DFT results

Compound  Symmetry  System  Method  Remark  Result  experiment
SrCaSn2O6  Imm2  -  SevenNet-0+D3(BJ) (machine-learned potential)  without LO-TO splitting  ω_max(Γ) 732 cm^-1  -
delafossite PdCoO2  R-3m  -  PBEsol  -  density of states N(E) averaged over approximately E_F ± 0.2 eV 0.189 states/eV per atom; mean Fermi speed 4.493 10⁵ m/s; directionally averaged bare plasma frequency 3.567 eV; free-carrier plasma energy in the ab plane 4.362 eV; direction-averaged ρλ 22.55 10⁻¹⁶ Ω m²; product of resistivity and electron mean free path in the ab plane 15.09 10⁻¹⁶ Ω m²  plasma energy = 4.13 eV (in the basal plane, Drude-Lorentz fit to infrared conductivity), plasma energy = 4.13 eV (in the basal plane, at 295 K, from the optical conductivity, on a single crystal)
RbInAsH  P3m1  -  HSE06  -  calculated bandgap energy 1.44 eV  -
HfZrNbN3  P-6m2  -  PBEsol  -  bulk modulus B 291 GPa  -
Sr2Pd3Ge  R-3m  -  HSE06  -  density of states N(E) averaged over approximately E_F ± 0.2 eV 0.283 states/eV per atom; VRH shear modulus G 23.28 GPa; modulus of elasticity (Hill average) 63.51 GPa; single-crystal elastic constant C11 120.7 GPa; single-crystal elastic constant C12 46.98 GPa; single-crystal elastic constant C13 56.20 GPa  -
ScZrAu6  P4/mmm  on the lattice of ScZrRh6  r2SCAN  -  phonon resistivity ρ_ph perpendicular to c at room temperature 47.72 uOhm cm; ρ_c (phonon-limited, 300 K) 41.84 uOhm cm; λ_e-ph 0.677; electron mean free path at room temperature 2.901 nm  -
Al2InGaPSb3  Amm2  -  LDA  -  calculated bandgap energy 0.00 eV  -
Hg3ZnSeTe3  Pmm2  -  Stillinger-Weber (force field)  -  mean atomic volume 30.9 Å3/atom  -
Zn2Hg2Se2STe  Pm  -  HLE17  -  directional harmonic mean hole mass ⟨1/m_h*⟩⁻¹ 0.223 m_0  -
cubic sodium tetraselenophosphate  I-43m  -  HSE06  -  mean atomic volume 24.6 Å3/atom  -
CuIn3As2S2  P-4m2  -  HSE06  -  VRH shear modulus G 27.78 GPa; modulus of elasticity (Hill average) 72.48 GPa; single-crystal elastic constant C11 111.4 GPa; single-crystal elastic constant C12 29.46 GPa; single-crystal elastic constant C13 49.19 GPa; single-crystal elastic constant C33 78.91 GPa  -
Hg3In3As2PSe3  Cm  +1.5% biaxial strain in the (010) plane  PET-MAD-S 1.6 (machine-learned potential)  -  mean atomic volume 28.9 Å3/atom  -
B2NP  P-4m2  +1.5% biaxial strain in the (110) plane  mBEEF  -  calculated lowest direct band-gap energy E_dir 1.628 eV  -
Sc2InAlN4  C2/m  -  LDA  doubtful: it includes the strain energy of another functional's geometry  formation energy per atom -1.69 eV per atom  -
LuScAs2O8  I-4m2  -  HSE06  -  calculated lowest direct band-gap energy E_dir 5.954 eV  -
SrLaNO  R3m  -  PBEsol  doubtful: it relaxed to a cell whose proportions differ from the given one's by over 8%  static dielectric constant ε_0 42.6  -